1. Sc2InN3 in Immm, at 4 GPa: HSEsol calculated minimum direct band gap 2.814 eV
2. Pd$_2$In in #194: LDA ΔE$_f$ -0.50 eV atom⁻¹; vs experimental value: Pd2In (Pnma): formation enthalpy = -181.2 kJ/mol (powder, 320 K, liquid-tin solution calorimetry)
3. Sc-Nb-Mo-Fe compound ScNbMo2Fe2 in Imm2, orthorhombic, uniaxially strained by +1% along [010], zero transverse strain: PW91 D(E) averaged from about 0.2 eV below to about 0.2 eV above E$_F$ 1.074 states/eV per atom, strain energy 1.334 meV/atom, σ$_{uniaxial}$ (tensile > 0) 2.981 GPa
4. YScTa$_2$Ga$_4$As$_4$ in #21: PBEsol lattice constant a 8.833 Å, unit cell dimension b 9.059 Å, cell length c 5.153 Å, density ρ 8.652 g cm⁻³, average nearest-neighbour interatomic distance 2.686 Å, minimum first-shell distance around Y 2.764 Å
5. Na$_3$Li$_3$CdBr$_8$ in #12, -1.5% biaxial strain in the (100) plane: PBEsol mean atomic volume 24.2 A^3/atom
6. BaSrRu$_2$O$_6$ in #38, -0.5% uniaxial strain along [001]: PBEsol mean atomic volume 12.5 A^3/atom
7. HfZrNbN$_3$ in #44, -0.8% biaxial strain in the (001) plane: PET-OMAD-S (machine-learned potential) strain energy 2.097 meV/atom, mean biaxial stress (tension positive) -3.837 GPa
8. tungsten carbide in #160, -1.2% biaxial strain in the (0001) plane: LDA D(E) averaged from about 0.2 eV below to about 0.2 eV above E$_F$ 0.392 states/eV per atom, mean Fermi speed 4.668 10⁵ m/s, strain energy 6.240 meV/atom, mean biaxial stress (tension positive) -9.028 GPa
9. rock-salt AlAs in Fm-3m: PBEsol+D3 D(E) averaged from about 0.2 eV below to about 0.2 eV above E$_F$ 0.384 states/eV per atom, mean Fermi speed 7.646 10⁵ m/s
10. wurtzite cadmium telluride, +0.5% uniaxial strain along [1-100]: PET-OMat-S+D3(BJ) (machine-learned potential) mean atomic volume 34.8 A^3/atom; vs experimental value: unstrained CdTe (F-43m): volume = 34.01 Å³/atom (diffraction)
11. 4H-SiC in P63mc, started as P63mc: PET-OMAD-S (machine-learned potential) mean atomic volume 10.4 A^3/atom; vs experimental value: SiC (24-layer polytype, R3m): volume = 10.37 Å³/atom (diffraction)
12. RbCdSb in #129, +2.4% biaxial strain in the (001) plane: r2SCAN (remark: doubtful) strain energy 5.092 meV/atom